Calculated properties

monoclinic Zn(ClO4)2 in P21/c by DFT-HSE06 → theoretical VBM–CBM gap 6.44 eV
cubic Sc2BeAl in Fm-3m by DFT-r2SCAN → theoretical VBM–CBM gap 0.00 eV
CsZnScS3 in Cmcm by r²SCAN+rVV10 → theoretical VBM–CBM gap 2.42 eV
rhombohedral InTeI in R3m by DFT-HSE06 → theoretical VBM–CBM gap 1.84 eV
rhombohedral ZrTi2S6 in R-3 by DFT-HSE06 → theoretical VBM–CBM gap 1.05 eV
tetragonal Na2HgI4 in I-42m by DD-r²SCANH with spin-orbit coupling → theoretical VBM–CBM gap 3.69 eV
tetragonal Nb3SnH2 in P42/mmc by DFT-r2SCAN → theoretical VBM–CBM gap 0.00 eV
ZnBeSe2 in I-42d by DFT-HSE06 → theoretical VBM–CBM gap 3.61 eV
monoclinic KAg3Se2 in C2/m by DFT-HSE06 → theoretical VBM–CBM gap 0.74 eV; vs experiment: band gap = 1.0 eV (powder, UV-vis spectroscopy)
monoclinic RbTlH2S2 in Pm by DD-r²SCANH with spin-orbit coupling → theoretical VBM–CBM gap 2.75 eV
monoclinic CaInCl4 in C2/m by DFT-HSE06 → theoretical VBM–CBM gap 1.94 eV
PbIn2Se4 in R-3m by DFT-HSE06 → theoretical VBM–CBM gap 0.65 eV